Compound	Symmetry	System	Theory	Remark	Result	measured
orthorhombic VTe3	Cmcm	-	r2SCAN+rVV10	-	computed band-gap energy 0.00 eV	-
zincblende MgTe	-	-	r2SCAN+rVV10, Reuss's bound at 300 K	-	r2SCAN Reuss-averaged bulk modulus at room temperature 37.8 GPa	-
orthorhombic Ta2WRe	Cmmm	(113) slab	r2SCAN	-	work function φ 4.54 eV	-
rhombohedral KZn2ScO4	R-3m	-	HSE06	-	computed band-gap energy 3.97 eV	-
hexagonal BaCu3S3	P6_3/mmc	no spin	r2SCAN+rVV10	-	ΔH_f -0.81 eV atom⁻¹	-
Sc3FeC4	Immm	-	r2SCAN	-	V/N 11.2 Å3/atom	volume 11.16 Å³/atom (293 K, diffraction)
hexagonal Nd2Zn6Ge3	P-62m	-	PBEsol, quasi-harmonic to first order	-	PBEsol coefficient of linear thermal expansion (CLTE) at room temperature, averaged over the three axes 16.3 ppm/K; average α_L (PBEsol, 300–1000 K) 16.8 ppm/K; average Grüneisen parameter at room temperature (PBEsol) 1.92; thermal pressure coefficient αK_T at room temperature (PBEsol) 4.22 MPa/K	-
monoclinic Hf2Ti3GeO12	Pc	-	r2SCAN	-	modulus of rigidity (G) 90 GPa; modulus of elasticity in tension 234 GPa	-
hexagonal DyHS	P-6m2	-	r2SCAN+rVV10	4f levels left out	computed Kane parameter E_p for the transition across the lowest direct bandgap 11.45 eV	-
hexagonal BaZrSe3	P6_3	-	r2SCAN	-	V/N 29.6 Å3/atom	-
tetragonal Be3SiSb2Te2	P-4m2	temperature: 300	r2SCAN+rVV10	-	maximum directional lattice thermal conductivity at room temperature from the Boltzmann transport equation with r2SCAN 64.84 W/(m K); direction-averaged phonon thermal conductivity of the isotopically pure crystal at room temperature from the Boltzmann transport equation with r2SCAN 78.46 W/(m K); τ_4ph⁻¹/τ_tot⁻¹ for heat-carrying modes (r2SCAN-BTE, T = 300 K) 11.4 %; MFP below which phonons contribute 50% of κ_lat at room temperature (r²SCAN, BTE) 168.6 nm; κ_L along a at room temperature (BTE, r2SCAN) 64.84 W/(m K); b-axis κ_l at room temperature obtained by solving the BTE with the r²SCAN functional 64.84 W/(m K)	-
KLuMg6S8	Fm-3m	-	r2SCAN	-	V/N 19.5 Å3/atom	-